Simulation summary

## Gd2LuPt2 (R-3)
DFT (r2SCAN) results
shear modulus: 21 GPa
Young's modulus: 58 GPa

## BaLi4 (I4/mmm, No. 139)
DFT (PBE) results
volume: 30.7 Å³ per atom
measured: BaLi4 (P63/mmc): volume 30.88 Å³/atom (293 K, diffraction)

## MoNdBa2O6 (P-1, No. 2)
r2SCAN+U results
remark: 4f levels left out
computed band gap: 0.96 eV

## Ba2XeO6 (Fm-3m, No. 225)
DFT (PBE) results
formation energy: -1.03 eV per atom

## Bi3Ga2Na3 (Cmcm, No. 63)
r2SCAN+rVV10 results
formation energy: -0.25 eV per atom

## Cr3KO8 (P-3m1, No. 164)
DFT (r2SCAN) results
density: 2.99 g/cm³
cohesive energy: 4.88 eV/atom

## LiHF2 (R-3m)
AFQMC on cohesion (with the RPA's size correction) results
cohesive energy by AFQMC: 3.91 eV per atom
share of the cohesive energy that comes from correlation: 29 %

## Y(CO3)(OH)·H2O (Cmc21)
r2SCAN+rVV10 results
density: 3.41 g/cm³
energy above competing phases: 43 meV/atom
cohesive energy: 5.28 eV/atom

## FeKSb (P4/nmm, No. 129)
r2SCAN+rVV10 results
formation energy: -0.21 eV per atom

## CuRhTeSe3 (P-1)
DFT (r2SCAN) results
net magnetic moment: 0.00 μB per atom

## P4O8 (C2/c, No. 15)
r2SCAN+D4 results
lattice energy: 123.3 kJ/mol
lattice energy without the dispersion term: 60.1 kJ/mol

## V2Ti2LiO6 (C2/m, No. 12), element: Li
DFT (r2SCAN) results
mean binding energy of Li in the voids: 1.01 eV per atom
mean voltage on filling with Li: 1.01 V
swelling on filling with Li: 2.9 %
energy above rivals once filled with Li: 26 meV per atom
largest strain on filling it with Li: 1.1 %

## Al2HfGe (I4/mmm, No. 139)
DFT (PBE) results
density: 7.34 g/cm³
energy above competing phases: 23 meV/atom
cohesive energy: 4.61 eV/atom
states at Fermi level: 0.42 per eV per atom

## NbLi4O2F3 (P63/mmc, No. 194)
r2SCAN+rVV10 results
volume: 8.6 Å³ per atom

## CrMn2O6 (P1, No. 1)
r2SCAN+U results
formation energy: -1.89 eV per atom

## Ni2SrGe2 (I4/mmm, No. 139)
DFT (r2SCAN) results
density: 6.52 g/cm³
energy above competing phases: -22 meV/atom
cohesive energy: 4.29 eV/atom
states at Fermi level: 0.59 per eV per atom

## Cs2VI2Cl3 (Cmmm)
r2SCAN+U+rVV10 results
density: 3.97 g/cm³
energy above competing phases: 38 meV/atom

## Fe2Si (P-3m1, No. 164)
DFT (r2SCAN) results
size of the spin polarisation at Fermi level: 80 %

## HgAuSF (C2/c)
r2SCAN+D4 results
density: 8.94 g/cm³
energy above competing phases: 37 meV/atom

## Al2MgS4 (Imma, No. 74)
hybrid DFT (HSE06) results
computed least direct gap: 2.56 eV
measured: Al2MgS4 (Pnma): band gap 4.14 eV (single crystal, 300 K, optical energy gap)

## FeCoF6 (P-1, No. 2)
r2SCAN+U results
density: 3.84 g/cm³
energy above competing phases: 2 meV/atom

## Ni2Si (C2/m), no spin
DFT (r2SCAN) results
density: 7.55 g/cm³
cohesive energy: 5.16 eV/atom
states at Fermi level: 0.48 per eV per atom
measured: Ni2Si (Pnma): density 7.405 g/cm³ (X-ray)

## KNa2Cu3P2 (R-3m)
hybrid DFT (HSE06) results
computed least direct gap: 1.35 eV

## Ir2CoS4 (Fd-3m, No. 227)
DFT (r2SCAN) results
density: 7.86 g/cm³
energy above competing phases: -5 meV/atom
cohesive energy: 4.91 eV/atom

## Pt3KO6 (Cmmm, No. 65)
DFT (r2SCAN) results
density: 9.84 g/cm³
cohesive energy: 4.29 eV/atom
states at Fermi level: 0.147 per eV per atom

## NiThO3 (Pm-3m)
r2SCAN+U+rVV10 fit to orders results
magnon bandwidth by the fit to orders: 246 meV
Curie-Weiss temperature by the fit to orders: -1085 K
magnon speed by the fit to orders: 83.4 km/s

## CaNaAs (F-43m, No. 216)
hybrid DFT (HSE06) results
computed least direct gap: 2.34 eV
density: 2.75 g/cm³

## OsCl4 (Cmmm)
DFT (r2SCAN) results
formation energy: -0.62 eV per atom
measured: OsCl4 (phase not stated): formation enthalpy -254.8 kJ/mol (298 K)

## SnKBr5 (R32, No. 155)
r2SCAN+rVV10 results
formation energy: -1.09 eV per atom

## LiMgF3 (Imm2)
hybrid DFT (HSE06) results
computed least direct gap: 9.55 eV

## K2La2USe5 (R-3m)
DFT (r2SCAN) results
volume: 30.9 Å³ per atom

## HgCl2 (Pnma, No. 62)
r2SCAN+D4 results
computed least direct gap: 3.23 eV
measured: optical gap 4.45 eV (300 K, optical absorption edge)